Calculated properties

crystal  space group  functional  bulk modulus [GPa]  observed
CdZn$_{2}$Se$_{3}$  #9  r2SCAN+rVV10  63  -
In$_{2}$SeS$_{2}$  #166  r2SCAN+rVV10  40  -
Li$_{4}$RhH$_{5}$  #87  r2SCAN+rVV10  52  -
Ba$_{8}$Sr$_{7}$Ca$_{8}$GdTaMo$_{7}$O$_{48}$  #1  r2SCAN  121  -
La$_{3}$Ge$_{2}$  #148  PBEsol  48  -
1T-ZrTe$_{2}$  -  r2SCAN  20  -
Cd$_{2}$Zn$_{2}$PSe$_{2}$Br  #164  r2SCAN+rVV10  58  -
AgCSO$_{3}$F$_{3}$  #148  r2SCAN+rVV10  17  -
WC-type RuB  -  r2SCAN  325  bulk modulus 261 GPa (powder)
Li$_{3}$LaGdNb$_{19}$O$_{32}$  #1  r2SCAN  115  -
Sc2Ge2O7  P41212  r2SCAN  166  -
Sc$_{2}$SbSe  #194  r2SCAN  76  -
CaYNiGa$_{3}$  #59  r2SCAN  68  -
MgRuSb  #216  r2SCAN  111  -
HfTaBC  #63  r2SCAN  267  -
LaNiC$_{2}$  #38  PBEsol  149  -
BaHfSi3O9  P63  r2SCAN  85  -
Ca3InP3  Pnma  r2SCAN  52  -
CsBa11La4Au24Zn8  P6/mmm  r2SCAN  50  -
Ag$_{3}$MgAu$_{6}$Al$_{2}$O$_{6}$  #8  r2SCAN  150  -
La$_{6}$IrO$_{12}$  #148  r2SCAN  130  -
Sr$_{2}$BeSbAs  #98  r2SCAN+rVV10  44  -
Na$_{2}$BiSbO$_{6}$  #14  r2SCAN  122  -
Zn3Al2As4  P-42m  r2SCAN+rVV10  73  -